First-principles data

Crystal; Symmetry; System; Theory; Remark; Calculated band gap [eV]; observed
cubic ZrC; -; -; RPBE; -; 0.00; -
demicheleite-(I) (BiSI); -; on the r2SCAN+rVV10 structure; DFT-HSE06; it relaxed far from the starting structure; 2.48; optical gap = 1.58 eV (light polarised E perpendicular to c)
orthorhombic TiOBr; Pmmn, #59; -; HSEsol; -; 1.96; band gap = 2.0 eV (single crystal, transmittance edge)
B2 CsI; -; -; r2SCAN0; -; 5.86; band gap = 6.3 eV (B2 (CsCl-type))
cotunnite-type PbBr2; Pnma; -; HSEsol; -; 3.94; optical gap = 3.93 eV (8 K, two-photon excitation spectroscopy)
PbVO3Cl; Pnma; -; HSE06+D3; -; 3.28; band gap = 2.25 eV (powder, diffuse reflectance)
CaMg2Bi2; P-3m1; on the r2SCAN+rVV10 structure; QSGW with the vertex; -; 1.45; -
triclinic NbI5; P-1, #2; on the r2SCAN+rVV10 structure; QSGW; -; 1.66; NbI5 (phase not stated): band gap = 1.0 eV
Sr3Cu2Sc2O5S2; I4/mmm; on the r2SCAN structure; HISS; -; 3.72; band gap = 3.14 eV (undoped)
CaAlSiN3; Cc; -; PBE0; -; 5.48; CaAlSiN3 (Cmc21): optical gap = 5.3 eV (powder, absorption edge, approximate, diffuse reflection)
ottemannite Sn2S3; Pnma, #62; -; AM05; -; 0.64; band gap = 1.1 eV (single crystal, XPS and inverse photoemission)
half-Heusler HfPdSn; F-43m; -; PBE0; -; 1.19; -
perovskite NdScO3; -; -; HSEsol; 4f levels left out; 6.17; NdScO3 (Pnma): band gap = 5.52 eV (film, ellipsometry)
HoCoO3; Pnma; on the r2SCAN+U structure; LAK; 4f levels left out; 1.52; -
orthorhombic Al2W3O12; -; -; HSE06+D3; D3 may have made this false; 6.26; -
monoclinic LiV3O8; P21/m, #11; -; HSE06+D3; -; 3.07; -
monoclinic AlVTe2O8; P21/c, #14; -; HSE06+D3; -; 4.03; band gap = 2.9 eV (UV-vis diffuse reflectance)
FeSi-type OsSi; -; -; HSE06+D3; -; 1.13; band gap = 0.34 eV (cubic)
triclinic Na2Be4(B2O5)(BO3)2; P1, #1; on the r2SCAN structure; TASK; -; 7.89; -
orthorhombic CsVO3; Pbcm, #57; -; DFT-HSE06; it relaxed far from the starting structure; 4.72; optical gap = 3.37 eV (powder, indirect transition, Tauc plot)
cubic Bi12TiO20; I23, #197; -; DFT-r2SCAN; -; 2.86; optical gap = 2.9 eV (sillenite, approximate absorption edge)
wolframite InNbO4; -; -; r2SCAN0; -; 6.08; -
bismoclite (BiOCl); -; on the r2SCAN+rVV10 structure; G0W0@PBE; -; 3.79; band gap = 3.46 eV (at an unstated temperature)
thenardite-type Ag2SO4; -; -; HSEsol; -; 2.97; band gap = 3.86 eV (orthorhombic, powder, 300 K, UV-vis-NIR diffuse reflectance)